First-principles data

With revPBE, we obtain for a sheet of alpha-GeSe in Pnma (2 layers) a conduction band minimum below the vacuum level of 3.37 eV. Experimentally, GeSe (Pnma) has an electron affinity of 4.27 eV (ionisation energy less the band gap).
With HSE06@PBE, we obtain for the (010) surface plane of barium disulfide (BaS₂) in C2/c (7.2 Å thick film) a conduction band minimum below the vacuum level of 2.05 eV.
With PBEsol, we obtain for the (010) surface of Al4PAs2Sb in Cm (4.1 Å film) a conduction band minimum below the vacuum level of 3.80 eV.
With PBEsol, we obtain for the (10-10) surface of ScAlN2 in R-3m (5.3 Å film) a conduction band minimum below the vacuum level of 3.72 eV.
With r²SCAN+rVV10, we obtain for a nanosheet of lithium tetrachlorogallate (LiGaCl₄) in C2/m (number of layers: 2) a conduction band minimum below the vacuum level of 4.41 eV.
Calculations on the (10-10) surface of wurtzite GaSb in P63mc (14.9 Å film) with PBE+D3(BJ) yield a conduction band minimum below the vacuum level of 3.97 eV. Experimentally, GaSb (F-43m) has an electron affinity of 4.03 eV.
With PBEsol, we obtain for a sheet of SnBiSbS4 (remark: doubtful) a conduction band minimum below the vacuum level of 5.29 eV.
Calculations on the (110) surface of AgGaO2 in I-42d (5.4 Å film) with PBEsol yield a conduction band minimum below the vacuum level of 5.07 eV.
Calculations on rutile-type silicon(IV) oxide(110) surface (11.8 Å thick film) with HSE06@PBE yield a conduction band minimum below the vacuum level of 3.40 eV. In the lab, SiO2 (phase not stated) shows an electron affinity of 0.9 eV.
With PBE0@PBE, we obtain for β-trisilicon tetranitride(0001) surface (4.4 Å thick film) a conduction band minimum below the vacuum level of 3.79 eV. In experiments on Si3N4 (amorphous), the electron affinity is 2.1 eV.
Calculations on a nanosheet of aluminium trichloride (AlCl₃) in C2/m (1 ML) with PBE+D3(BJ) yield a conduction band minimum below the vacuum level of 2.34 eV.
With r2SCAN, we obtain for a nanosheet of Sb₄SeS₅ (remark: doubtful) a conduction band minimum below the vacuum level of 4.54 eV.